Simulation summary

With PET-MAD-S 1.6 (machine-learned potential), we obtain for Pd9CdIn2 (P-3m1, no. 164) a polycrystalline shear wave velocity of 1.915 km s⁻¹ and a θD from the mean sound velocity of 255.1 K.
With rVV10, we obtain for Hf2TiTe6 (P-3m1, no. 164) (under biaxial strain of +1% in the (0001) plane) (remark: without LO-TO splitting) a highest Γ-point phonon frequency of 226 cm-1.
With r²SCAN+D3(BJ), we obtain for Bi4S4ICl3 (P3m1, no. 156) (remark: doubtful) a hole conductivity effective mass (directional harmonic mean) of 1.197 m₀.
Calculations on Na2HfBr6 (C2/m) with GAM yield a cell volume per atom of 33.1 A^3/atom.
With r²SCAN, we obtain for wurtzite zinc oxide (P63mc, no. 186) (under biaxial strain of -3% in the (10-10) plane, other dimensions fixed) (remark: without LO-TO splitting) a highest Γ-point phonon frequency of 584 cm-1. Experimentally, unstrained ZnO (P63mc) has a highest zone-centre phonon of 551.7 cm⁻¹ (single crystal, 10 K, inelastic neutron scattering).
With r²SCAN, we obtain for TaTiMo3 (I4mm, no. 107) a mean density of states in a window of roughly ±0.2 eV centred on EF of 0.864 states/eV per atom, a direction-averaged Drude plasma frequency of 6.515 eV, a bare in-plane plasma frequency ωp,ab of 7.036 eV, a free-carrier plasma energy in the c direction of 5.325 eV, an orientation-averaged ρλ product of 7.062 10⁻¹⁶ Ω m² and a basal-plane ρλ of 6.016 10⁻¹⁶ Ω m².
With r²SCAN, we obtain for CsMgBeI5 (P1, no. 1) (remark: without LO-TO splitting) a highest Γ-point phonon frequency of 474 cm-1.
Calculations on Pb2CdSn3Se6 (C2/m, no. 12) (with the lattice vectors of Pb2CdSn3S6) with PET-MAD-S 1.6 (machine-learned potential) yield a minimum optical phonon frequency ω_min at the Γ point (imaginary modes negative) of 35.20 cm-1.